Calculated properties

InGaAlP3 (space group Cm), neutral Al-on-P antisite (Al_P) (next to 2 Al, 1 Ga and 1 In), 36-atom cell | PBE | mean radial shift ⟨Δr⟩ of the defect's first neighbours (negative if inward) 0.128 Å | maximum host-atom displacement Δr_max 0.192 Å
HfWO5 (space group Pmm2), N on the O site (N_O) (site 6 of 6), 5% N | B3LYP | calculated widest DOS gap near the Fermi level EF 1.094 eV | calculated HOMO-LUMO gap 1.094 eV | total magnetic moment per cell 1.002 Bohr magnetons | max. atomic spin moment ms 0.562 Bohr magnetons
phenacite-type trigermanium tetranitride, (0001) face, 7.7 Å film | LDA | calculated band-gap energy 0.77 eV
2H-aluminium nitride, Ga on the Al site (Ga_Al), under +2.4% of biaxial strain in the (0001) plane, 1 in 36 | HSEsol | calculated widest DOS gap near the Fermi level EF 4.915 eV | calculated HOMO-LUMO gap 4.915 eV; vs measured: undoped AlN (P63mc): band gap = 6.19 eV (7 K)